Simulation summary

PBE+D2 gives GeSnO$_3$ [Amm2] (at 7.5 GPa) a calculated minimum direct band gap of 3.013 eV.
DFT (PBE) gives Hf$_4$Al$_2$CN [P$\bar{3}$m1] (-2.4% biaxial strain in the (0001) plane, other dimensions held) a ⟨d$_{NN}$⟩ of 2.402 Å, a distance from aluminum to the closest atom in its first coordination shell of 2.920 Å and a maximum distance from Al to its first-shell neighbors of 3.164 Å.
DFT (PBE) gives CdHgSSe [P3m1] a V/N of 28.4 Å³/atom.
optB88-vdW gives SnHfO$_4$ [I4$_1$/a] a V/N of 11.6 Å³/atom.
DFT (LDA) gives InAl$_2$BN$_4$ [Amm2] a calculated minimum direct band gap of 0.467 eV.
DFT (PBEsol) gives Co$_2$Pt$_3$Ni [C2/m] (-1.5% biaxial strain in the (001) plane) a V/N of 12.8 Å³/atom.
DFT (PBEsol) gives MgCdZnTe3 [P3m1] (+1% biaxial strain in the (0001) plane, other dimensions held) a calculated band gap of 0.86 eV.
DFT (LDA) predicts that AuNi$_3$ [Pmmm] has a total magnetic moment per atom of 0.39 μB per atom. Experimentally, Ni0.75Au0.25 (alloy, Fm-3m) has a saturation moment per atom of 0.32 μB (quenched solid solution, from saturation magnetisation extrapolated to 0 K).
SevenNet-l3i5 (machine-learned potential) gives LaYFe$_2$O$_6$ [P$\bar{3}$m1] (remark: not the ground state) a softest optical mode frequency at q = 0 (negative if unstable) of 81.83 cm^-1.
PET-OMat-S (machine-learned potential) gives L12 NbCo$_3$ (at 7.5 GPa) a bulk modulus B$_0$ of 245 GPa.
rVV10 predicts that GeBi$_2$Sb$_2$Te$_7$ [P3m1] has a lattice parameter a of 4.418 Å, a c lattice constant of 24.09 Å, a crystallographic density D$_x$ of 6.635 g cm⁻³ and a ⟨d$_{NN}$⟩ of 3.095 Å.
PBE+D3(BJ) gives AlB$_3$N$_3$As [Pmm2] a V/N of 11.7 Å³/atom.
DFT (PBE) predicts that wurtzite ZnS (-1% biaxial strain in the (0001) plane) has a strain energy of 2.021 meV per atom and an average in-plane stress (tensile positive) of -1.477 GPa.
DFT (PBE) gives PdF2 [I41/amd] a ΔE$_f$ of -1.02 eV atom⁻¹. Measurements on PdF2 (phase not stated) find a formation enthalpy of -468.6 kJ/mol, or -1.619 eV/atom (298.15 K).
PBE+D3(BJ) predicts that V$_2$SSe$_2$ [P$\bar{3}$m1] has an electronic DOS in a window of about ±0.2 eV centered on the Fermi energy of 0.662 states/eV per atom, a spin polarisation near the Fermi level of 97.14 % and a maximum site-projected spin moment of 1.897 Bohr magnetons.
DFT (r2SCAN) predicts that ScB$_4$P$_5$ [R3m] has an electronic DOS in a window of about ±0.2 eV centered on the Fermi energy of 0.295 states/eV per atom.
DFT (PBEsol) predicts that tetragonal SiS2 [I-42d] (-1.5% uniaxial strain along [100]) has a V/N of 21.5 Å³/atom. In experiments on unstrained SiS2 (I-42d), the volume is 21.34 Å³/atom (diffraction).
HSEsol gives Li$_2$O [Pn$\bar{3}$m] a calculated minimum direct band gap of 4.678 eV.
DFT (r2SCAN) gives GeWO5 [I4mm] a ΔE$_f$ of -1.86 eV atom⁻¹.
DFT (r2SCAN) gives CsCNS [Pnma] (-0.5% biaxial strain in the (001) plane) a m$_e$* of 0.88 mₑ.
WC gives Hf$_3$InN$_4$ [Pm$\bar{3}$m] an electronic DOS in a window of about ±0.2 eV centered on the Fermi energy of 0.278 states/eV per atom.
SevenNet-0 (machine-learned potential) gives CoAl [P2$_1$3] a G$_H$ of 45.12 GPa, a polycrystalline Young's modulus (Hill) of 123.1 GPa, an elastic constant C$_{11}$ of 215.6 GPa, an elastic constant C$_{12}$ of 117.8 GPa and an elastic constant C$_{44}$ of 42.78 GPa. Experiment gives Co0.4989Al0.4989 (alloy, B2, Pm-3m) a Young's modulus of 296 GPa (polycrystal, 298 K, piezoelectric ultrasonic composite oscillator).
DFT (PBEsol) gives chalcopyrite ZnSiAs$_2$ a m$_e$* of 0.34 mₑ.
r²SCAN+D3(BJ) predicts that CuAlO2 [I4mm] (at 8 GPa) has a lattice parameter a of 3.675 Å, a c lattice constant of 6.577 Å, a crystallographic density D$_x$ of 4.581 g cm⁻³, a ⟨d$_{NN}$⟩ of 1.881 Å and a ⟨d$_{NN}$⟩ (Al site, 4-fold coordination) of 1.850 Å. In experiments on CuAlO2 (rhombohedral, R-3m) at ambient pressure, the density is 5.104 g/cm³ (X-ray).
r²SCAN+rVV10 predicts that Sn$_4$C$_3$Ge [P3m1] has an electronic DOS in a window of about ±0.2 eV centered on the Fermi energy of 0.205 states/eV per atom.
DFT (LDA) predicts that Pt$_2$Y [Fd$\bar{3}$m] has a bulk modulus B$_0$ of 197 GPa.
MACE-MPA-0 (machine-learned potential) gives BaPtCd [P$\bar{6}$m2] a ΔE$_f$ of -0.57 eV atom⁻¹.
PET-MAD-S 1.6 (machine-learned potential) predicts that Ga$_3$NPAs [Imm2] has a Debye temperature from elastic wave velocities of 425.0 K.
DFT (r2SCAN) gives InAs [Pa$\bar{3}$] (remark: without LO-TO splitting) a highest-frequency Γ mode without LO–TO splitting of 215 cm^-1. As measured, InAs (zinc blende, F-43m) has a highest zone-centre phonon of 217.3 cm⁻¹ (300 K, Raman).
Stillinger-Weber (force field) gives ordered CdS$_{0.875}$Se$_{0.125}$ [P3m1] (+3% uniaxial strain along [1-100]) a strain energy of 6.946 meV per atom and an axial stress under uniaxial loading (tensile positive) of 2.941 GPa.
DFT (PBEsol) predicts that BaTi$_2$HfO$_6$ [R32] (at 3 GPa) has a volume change of -1.871 %.
DFT (PBEsol) gives ordered Mg$_{0.5}$Cd$_{0.5}$Se [R3m] (at 4.5 GPa) an orientationally averaged effective hole mass (harmonic average) of 0.315 mₑ.